DFT results

HSE06 hybrid DFT predicts that the (100) face of Nb3Rh7 intermetallic [C2/m, No. 12] (6.9 Å film) has a work function Φ of 3.91 eV. r2SCAN meta-GGA predicts that a neutral Ti-on-Zr antisite (TiZr) in titanium zirconium carbide Ti4Zr2C5 [R-3m, No. 166] (33-atom cell) has an average DOS within approximately ±0.4 eV of the Fermi level of 0.474 states/eV per atom. PET-OMAD-S (machine-learned potential) gives Au4Ag2Li3 intermetallic [C2/m, No. 12] a volume of 15.8 Å³ per atom. r2SCAN+SOC gives the strontium gold copper germanide SrAuCuGe2 [I-4m2, No. 119] a volume of 19.9 Å³ per atom. DFT (PBEsol) predicts that the (11-20) face of zirconium gallium nitride Zr2GaN [R3m, No. 160] (9.7 Å film) has a γ_surf of 1.95 J/m2. HSE06 hybrid DFT gives the (001) face of magnesium titanium nitride MgTi4N5 [Immm, No. 71] (14.9 Å film) an average DOS within approximately ±0.2 eV of the Fermi level of 0.272 states/eV per atom. r2SCAN meta-GGA predicts that a neutral Se vacancy (6-fold site) in a sheet of Bi2SSe2 (35-atom cell) (remark: doubtful) has a conduction band minimum below the vacuum level of 5.04 eV. DFT (PBEsol) gives the (10-10) face of manganese palladium sulfide MnPdS2 [R-3m, No. 166] (4.5 Å film) a γ_surf of 0.91 J/m2. vdW-DF3-opt1 predicts that Zn substituting for Ga (ZnGa) (5-fold site) in SrPtCuGa2 intermetallic [P4/nmm, No. 129] (25% Zn) has an average DOS within approximately ±0.4 eV of the Fermi level of 0.453 states/eV per atom. rVV10 gives a neutral O vacancy defect (VO) (3-fold site) in CuSO3 [C2/m, No. 12] (30-atom cell, from the pure elements) a formation enthalpy of 2.22 eV. r2SCAN+D3(BJ) predicts that a 2D sheet of MgPSe3 [R-3, No. 148] (1 layer) (remark: doubtful: two programs disagree under rVV10) has a m_e* of 0.42 m0. HSE06 hybrid DFT gives Sb substituting for Sn (SbSn) in SrLa2Sn2 intermetallic [P4/mbm, No. 127] (1 in 12) an average DOS within approximately ±0.4 eV of the Fermi level of 0.578 states/eV per atom. optB88-vdW predicts that a neutral interstitial H atom (H_{i}) in niobium iridium silicide Nb2IrSi2 [C2/m, No. 12] (30-atom cell, from the pure elements) (remark: doubtful: it includes the strain energy of another functional's geometry) has a formation enthalpy of 0.05 eV. DFT (PBEsol) predicts that the (001) face of LaIrIn2 intermetallic [Cmcm, No. 63] (8.1 Å film) has an average DOS within approximately ±0.2 eV of the Fermi level of 0.728 states/eV per atom. HSE06 hybrid DFT gives a neutral Al vacancy defect (VAl) in Y4Au3Al intermetallic [Pmm2, No. 25] (32-atom cell) an average DOS within approximately ±0.4 eV of the Fermi level of 0.642 states/eV per atom. r2SCAN meta-GGA gives Hf3RhCoCuAl3 [P-6, No. 174] (remark: doubtful: the average over energy may be far from the value at the Fermi level itself, and can even change the other way) an average DOS within approximately ±0.4 eV of the Fermi level of 0.368 states/eV per atom. HSE06 hybrid DFT gives Fe substituting for Ni in YbNi4Cd [F-43m] (1 in 16) a degree of spin polarisation around E_F of -38.61 % and a largest local spin magnetic moment μ_spin of 3.262 μ_B. r2SCAN meta-GGA gives the (10-10) face of Sc4Rh2CuZn intermetallic [R-3m, No. 166] (3.9 Å film) a computed band gap of 0.00 eV. SevenNet-0 (machine-learned potential) predicts that Zn4SiGeO8 [I-4] has a transverse elastic wave velocity in the polycrystal of 2.871 km s⁻¹ and a Debye characteristic temperature from elastic data of 417.4 K. r2SCAN meta-GGA predicts that the (100) face of calcium manganese iridium germanide CaMnIrGe2 [I-4m2, No. 119] (4.0 Å film) has an average DOS within approximately ±0.2 eV of the Fermi level of 0.583 states/eV per atom, a degree of spin polarisation around E_F of 8.74 % and a largest local spin magnetic moment μ_spin of 4.063 μ_B. HSE06 hybrid DFT gives Pb substituting for Al (PbAl) (next to 6 Al, 2 Cu, 1 Mo and 3 W) in ordered W1.5Mo0.5CuAl5 [P4/mmm, No. 123] (1 in 20) a ΔE_sub of 2.73 eV. HISS gives the (10-10) face of Pt3Pd2Zn4 intermetallic [P-3m1, No. 164] (11.1 Å film) (remark: doubtful: it includes the strain energy of another functional's geometry) a γ_surf of 1.70 J/m2. HSE06 hybrid DFT predicts that the (11-20) face of ordered Na0.5Li0.5O [P6_3/mmc, No. 194] (6.6 Å film) has a mean NN distance of 1.784 Å, a separation of the film's two opposite outermost atomic planes of 5.064 Å and a shortest interatomic distance d_min of 1.488 Å. In experiments on bulk GaP0.6As0.4 (alloy, F-43m), the band gap is 2.1 eV (300 K). HISS predicts that the (100) face of ordered GaP0.6As0.4 [Imm2, No. 44] (5.9 Å film) has a computed band gap of 1.21 eV.